First-principles data

Fe-Pt-Ni compound Fe$_3$Pt$_2$Ni$_5$ [C2/m]; PET-OMat-S (machine-learned potential); lowest optical phonon at the zone centre (negative if imaginary) 74.74 cm⁻¹
indium gallium phosphide (In$_2$GaP$_3$) [Cm], -1.5% biaxial strain in the (001) plane; LDA; lattice constant a 6.856 Å; lattice constant b 11.88 Å; lattice constant c 7.014 Å; density 4.824 g/cm³; mean distance to the nearest neighbour 2.398 Å; shortest distance from Ga to its first shell of neighbours 2.342 Å
NaCl-type SnSb, +2% uniaxial strain along [111]; LDA (remark: doubtful: the k-mesh, or the interpolation on it, may be too coarse); density of states within about 0.2 eV of the Fermi level 0.423 states/eV per atom; mean Fermi velocity 14.02 10⁵ m/s
lithium manganese iron oxide (Li$_{14}$MnFeO$_9$) [P1]; r2SCAN; magnetic moment 0.36 μB per atom
copper indium oxide (CuInO$_3$) [R3m], -0.8% uniaxial strain along [0001]; PBEsol; density of states within about 0.2 eV of the Fermi level 0.369 states/eV per atom; energy relative to the unstrained cell 0.322 meV/atom; uniaxial stress, positive in tension -1.284 GPa
2H-CuInO2 [P63/mmc], -3% biaxial strain in the (0001) plane, other dimensions held; PBEsol; lowest optical phonon at the zone centre (negative if imaginary) 26.17 cm⁻¹
barium hafnium zirconium oxide (Ba$_3$HfZr$_2$O$_9$) [P4/mmm]; SevenNet-l3i5 (machine-learned potential); bulk modulus 152 GPa
SiO$_2$ [I4$_1$/amd], -0.8% uniaxial strain along [100]; PBE (remark: without LO-TO splitting); highest zone-center phonon 924 cm⁻¹; vs measured: unstrained SiO2 (P42/mnm): highest zone-centre phonon = 966.2 cm⁻¹ (Raman)
tungsten nickel silicide (WNiSi) [Amm2], +3% shear strain between [010] and [100]; CHGNet 0.3.0 (machine-learned potential); energy relative to the unstrained cell 0.919 meV/atom; shear stress 0.899 GPa
GeSi$_3$ [Cm], +1.5% uniaxial strain along [100]; MACE-MPA-0 (machine-learned potential); volume 21.2 Å³ per atom
WReS$_2$Se$_2$ [Pm], +4.5% biaxial strain in the (001) plane; LDA; volume 19.0 Å³ per atom
rutile HfO$_2$; PBEsol (remark: doubtful); lattice constant a 4.830 Å; mean distance from the Hf site to its 6 nearest neighbours 2.085 Å